Simulation summary

Hf$_{2}$PdS$_{6}$ (P$\bar{1}$); SevenNet-0+D3(BJ) (machine-learned potential) (remark: doubtful: it relaxed to a cell whose proportions differ from the given one's by over 8%; without LO-TO splitting); highest optical phonon frequency at Γ 467 1/cm
B$_{2}$Al$_{2}$AsSb$_{3}$ (Fmm2); HSE06 hybrid DFT; computed smallest valence-to-conduction band gap at the same k-point 0.505 eV
RhAg$_{2}$Cu$_{2}$Al$_{5}$ (Cm); HSE06 hybrid DFT; mean atomic volume 15.5 Å³ per atom
WAs (P4/nmm); MACE-MPA-0 (machine-learned potential); mean atomic volume 15.7 Å³ per atom
Hf4MnPd3 (P4/mmm); PET-OMat-S (machine-learned potential); single-crystal elastic constant C44 44.28 GPa; Hill-averaged Poisson ratio 0.395; longitudinal wave speed c$_{L}$ in a polycrystal 3.858 km s⁻¹; transverse wave speed c$_{T}$ in a polycrystalline solid 1.608 km s⁻¹; Debye temperature (elastic) 208.1 K
PbSn$_{4}$S$_{5}$ (C2/m); r2SCAN meta-GGA; mean atomic volume 24.9 Å³ per atom
Sr4Ga6O12S (I-43m), +2.25% biaxial strain in the (001) plane, other dimensions held; r2SCAN meta-GGA; electron effective mass 0.41 m_0
Kr (krypton) (Fm$\bar{3}$m), external pressure of 4 GPa; DFT-LDA; Hill-averaged Poisson ratio 0.322
TiTa$_{4}$W$_{5}$ (P4/mmm); DFT (PBEsol); electronic DOS in a window of about ±0.2 eV centered on the Fermi energy 0.887 states/eV per atom
Ti2TaC (P63/mmc); MGGAC; electronic DOS in a window of about ±0.2 eV centered on the Fermi energy 0.820 states/eV per atom
ordered Sr$_{0.5}$Ca$_{1.5}$Si$_{0.5}$Ge$_{0.5}$ (P1); r2SCAN meta-GGA; hole conductivity effective mass (directional harmonic mean) 0.469 m_0; E − E(Pm ordering) -0.225 meV atom⁻¹
LiNCO (R3m); AFQMC; cohesion energy 5.235 eV/atom
Sn$_{4}$ZnSe$_{2}$Te$_{3}$ (R3m); PET-OMAD-S (machine-learned potential); mean atomic volume 27.2 Å³ per atom
ordered Cs$_{2}$SrCl$_{2}$I$_{0.5}$Br$_{1.5}$ (Amm2); MGGAC (remark: doubtful); hole conductivity effective mass (directional harmonic mean) 2.582 m_0
Cu$_{2}$TiSe$_{2}$Te (Imm2), +1.5% biaxial strain parallel to (001); HSE06 hybrid DFT; largest Cu–ligand distance in the first coordination shell 2.655 Å; relative change in the (001) interplanar spacing -1.931 %
rhombohedral LaGaO3 (R-3c), at 3 GPa; HSE06 hybrid DFT; dilatation ΔV/V -1.557 %
Sr$_{2}$CaB$_{2}$Se$_{6}$ (C2/m); r2SCAN0; computed electronic band gap 3.15 eV
orthorhombic CZGeS (Cu2ZnGeS4) (Ama2); HSE06 hybrid DFT; absorption edge at α = 10 μm⁻¹ 2.833 eV; optical reflectivity at a wavelength of 589 nm 21.23 %; 589 nm refractive index 2.705; 589 nm extinction coefficient 0.095; 193 nm refractive index 2.549; 193 nm extinction coefficient 1.309 [experimental value: Cu2ZnGeS4 (I-4): refractive index 2.65 (at 886 nm, variable-angle spectroscopic ellipsometry)]
Zn$_{3}$S$_{2}$Se (R3m); DFT (PBEsol); mean atomic volume 20.2 Å³ per atom
C$_{14}$H$_{26}$NiO$_{6}$ (P$\bar{1}$); HSE06 hybrid DFT; computed electronic band gap 4.14 eV
C$_{7}$H$_{6}$FN$_{3}$O$_{4}$S$_{2}$ (P1), +1.2% biaxial strain parallel to (001); revTPSS; computed smallest valence-to-conduction band gap at the same k-point 3.728 eV
CBr3F3Si (C2/m), on the lattice of CCl3F3Si; r2SCAN+D3(BJ); electron effective mass 1.32 m_0
Ag$_{8}$SF$_{6}$ (R$\bar{3}$); HSE12s; computed smallest valence-to-conduction band gap at the same k-point 1.423 eV
WAg$_{2}$Ni$_{2}$ (C2/m), -3% biaxial strain parallel to (001); mBEEF; computed electronic band gap 0.00 eV
BiInS$_{3}$ (R3m); HSE06+D3; computed electronic band gap 1.86 eV [experimental value: BiInS3 (Pnma): band gap 1.3 eV (film, 500 nm, optical absorption)]
Y$_{5}$ScPt$_{3}$Pd$_{3}$ (Imm2); DFT (PBEsol); bulk modulus K 114 GPa
C$_{8}$H$_{4}$As$_{2}$ (P2$_{1}$/c); rVV10; computed electronic band gap 0.00 eV
MgAu2Ga (P63/mmc); SevenNet-l3i5 (machine-learned potential); ΔH$_{f}$ -0.43 eV/atom
ordered CsLaTe$_{0.5}$Se$_{1.5}$ (P3m1); DFT (PBEsol); hole conductivity effective mass (directional harmonic mean) 0.704 m_0; Voigt–Reuss–Hill shear modulus 17.37 GPa; VRH Young's modulus 44.16 GPa; single-crystal elastic constant C11 54.59 GPa; single-crystal elastic constant C12 21.63 GPa
HfTi2SiO8 (Pmmn), on the lattice of HfSn2SiO8; r2SCAN meta-GGA; computed smallest valence-to-conduction band gap at the same k-point 1.893 eV
CoCu$_{2}$Pt$_{2}$Pd$_{4}$ (Imm2); DFT-LDA; electronic DOS in a window of about ±0.2 eV centered on the Fermi energy 1.173 states/eV per atom; spin polarisation of the electronic states near the Fermi level -49.98 %; maximum site-projected spin moment 1.913 μ_B
ZrTaC$_{2}$ (P$\bar{3}$m1); HSE06 hybrid DFT; bulk modulus K 291 GPa